rhombohedral SrCdF4 (R-3m), (11-20) surface plane, 7.9 Å film by DFT-PBEsol => calculated smallest direct gap 4.254 eV
zinc(II) oxide (ZnO), (10-10) surface plane, 14.2 Å film by PBE+D4 => calculated smallest direct gap 0.829 eV; vs experiment: bulk ZnO (P63mc): band gap = 3.2 eV (300 K)
hexagonal Ca2Y2CAs2 (P-6m2), (11-20) surface plane, 4.2 Å film by DFT-PBEsol => calculated smallest direct gap 0.258 eV
aluminum nitride (AlN), (10-10) surface plane, 13.5 Å film by GLLB-SC => calculated smallest direct gap 5.513 eV; vs experiment: bulk AlN (adamantine, P63mc): band gap = 6.2 eV (300 K)
GaAl4P5 (R3m), (11-20) surface, 5.8 Å film by DFT (r2SCAN) => calculated smallest direct gap 0.695 eV
InAl2GaSe6 (Cm) by DFT (LDA) => calculated smallest direct gap 0.550 eV
monoclinic SnGe2O6 (C2/c), (001) surface plane, 8.0 Å film by hybrid DFT (HSE06) => calculated smallest direct gap 2.626 eV
orthorhombic ordered Sn0.5Ge0.5Se (Pmc21), sheet, 2 layers by HSE06@PBE => calculated smallest direct gap 1.456 eV
cubic strontium hydride (SrH2) (Fm-3m), (111) surface plane, 10.2 Å film by DFT (r2SCAN) => calculated smallest direct gap 3.394 eV
SnSi5 (Imm2), (010) surface, 17.8 Å film, hydrogen-capped by DFT (LDA) => calculated smallest direct gap 0.449 eV
rhombohedral ordered Mg0.75Zn0.25O (R-3m) by HSE06+D3(BJ)-ATM => calculated smallest direct gap 4.926 eV
wurtzite gallium antimonide (P63mc), (10-10) surface plane, 11.2 Å film by DFT (LDA) => calculated smallest direct gap 0.601 eV; vs experiment: GaSb (P63mc): band gap = 0.84 eV (nanostructure, monochromated valence EELS onset)
monoclinic HfSn2S6 (C2/m) by PBE+D3(BJ) => calculated smallest direct gap 0.929 eV
monoclinic Sn2Sb2Te5 (Cm), (010) surface plane, 12.4 Å film by HSEsol => calculated smallest direct gap 0.920 eV
monoclinic SnPbSTe (Cm), (010) surface plane, 4.4 Å film by DFT (r2SCAN) => calculated smallest direct gap 1.620 eV
orthorhombic SrCu2O3 (Cmmm), (100) surface plane, 7.8 Å film by WC (remark: doubtful: the gap is so narrow that the bands may be crossed or inverted) => calculated smallest direct gap 0.138 eV
Li2SiO3 (Cmc21) by DFT-PBEsol => calculated smallest direct gap 5.510 eV
hawleyite (cadmium sulphide), (110) surface plane, 10.5 Å film by SCAN => calculated smallest direct gap 1.864 eV; vs experiment: bulk CdS (sphalerite, F-43m): band gap = 2.42 eV (298 K)
PbHfS3 (Pnma), (010) surface, 3.8 Å film by HSE06@PBE => calculated smallest direct gap 3.454 eV
beta-mercuric sulfide, (110) surface plane, 16.6 Å film by hybrid DFT (HSE06) => calculated smallest direct gap 1.068 eV; vs experiment: HgS (F-43m): optical gap = 0.54 eV (film, absorption edge from transmission and reflection)
trigonal ordered CuIn0.5Ga0.5O2 (P-3m1), (10-10) surface plane, 5.4 Å film by DFT-PBE => calculated smallest direct gap 0.958 eV
In3AsSb2 (Imm2), (010) surface, 13.8 Å film by DFT (r2SCAN) => calculated smallest direct gap 0.600 eV
In2AlN3, (100) film, about 10 Å thick (on the ordered crystal's own axes) by HSE06@PBE => calculated smallest direct gap 1.789 eV
hexagonal MoSSe (P63mc) by PBE0@PBE => calculated smallest direct gap 2.889 eV